Calculated properties

Calculations on RbSr₂BiO₅ [No. 71] with r2SCAN yield a volume of 17.2 Å³/atom.

Calculations on K₁₁Bi₅O₁₁ [No. 8] with r2SCAN+rVV10 yield a volume of 21.7 Å³/atom.

Calculations on SbAsO4 [P-1] with r2SCAN+rVV10 yield a volume of 14.4 Å³/atom. As measured, SbAsO4 (P21/m) has a volume of 14.65 Å³/atom (diffraction).

Calculations on Li3Nb3MoRu4Ge4 [R3m] with HSE06 yield a volume of 14.4 Å³/atom.

Calculations on MoRe₃Si₄ [No. 146] with r2SCAN yield a volume of 13.7 Å³/atom.

With rev-vdW-DF2, we obtain for KMoOCl2F3 [P-1] a volume of 19.7 Å³/atom.

Calculations on Ta₃Zn₂Al₁₀ [No. 12] with r2SCAN yield a volume of 15.8 Å³/atom.

Calculations on Nb₂ON₂F [No. 65] with r2SCAN yield a volume of 11.9 Å³/atom.

Calculations on SrLa₂Nb₂WO₁₂ [No. 14] with r2SCAN yield a volume of 14.3 Å³/atom.

Calculations on Ga₂AlV₃O₁₂ [No. 2] with r2SCAN yield a volume of 9.6 Å³/atom.

Calculations on SrTcO₃ [No. 194] with r2SCAN yield a volume of 12.9 Å³/atom.

With HSE06, we obtain for lithium metaniobate [No. 159] a volume of 10.5 Å³/atom. As measured, LiNbO3 (R3c) has a volume of 10.63 Å³/atom (293 K, diffraction).

Calculations on CaLa₃Te₄ [No. 221] with r2SCAN+rVV10 yield a volume of 33.4 Å³/atom.

With r2SCAN, we obtain for NaCdSb [No. 61] a volume of 26.7 Å³/atom.

Calculations on Na₂ZnSn₅ [No. 5] with r2SCAN yield a volume of 28.4 Å³/atom.

With PBEsol, we obtain for VCr₃B₈ [No. 6] a volume of 7.8 Å³/atom.

With r2SCAN+rVV10, we obtain for Tl₃NbSe₄ [No. 217] a volume of 30.3 Å³/atom.

Calculations on Lu₃Pt₄ [No. 148] with r2SCAN yield a volume of 19.4 Å³/atom.

With r2SCAN, we obtain for Mg₂TiN₂F₂ [No. 166] a volume of 10.7 Å³/atom.

Calculations on BaPt₃Zn₂ [No. 63] with optB86b-vdW yield a volume of 20.0 Å³/atom.

With r2SCAN+rVV10, we obtain for Y₆Bi₅Te₇ [No. 25] a volume of 29.4 Å³/atom.

With r2SCAN+rVV10, we obtain for Au₂HgAsP [No. 36] a volume of 22.3 Å³/atom.

With r2SCAN, we obtain for Li₅Mg₅Ga₂ [No. 12] a volume of 18.7 Å³/atom.

Calculations on AuIn₅Te₈ [No. 111] with r2SCAN+rVV10 yield a volume of 34.8 Å³/atom.

With r2SCAN+rVV10, we obtain for MgPdPtSb [No. 216] a volume of 17.0 Å³/atom.

With r2SCAN, we obtain for ScPt₂Ga₄ [No. 194] a volume of 16.9 Å³/atom.

Calculations on Sc₅InSn₃Se₁₂ [No. 156] with r2SCAN+rVV10 yield a volume of 25.2 Å³/atom.

With r2SCAN+rVV10, we obtain for Tl2Ni3IrTe6 [P-3m1] a volume of 23.9 Å³/atom.

Calculations on Li₂PtIn [No. 216] with PBEsol yield a volume of 15.6 Å³/atom.

Calculations on TaWReBe [No. 216] with r2SCAN yield a volume of 14.6 Å³/atom.

With r2SCAN, we obtain for MgZnSb₄ [No. 22] a volume of 29.4 Å³/atom.

With r2SCAN+rVV10, we obtain for ZnCoS₂ [No. 160] a volume of 18.6 Å³/atom.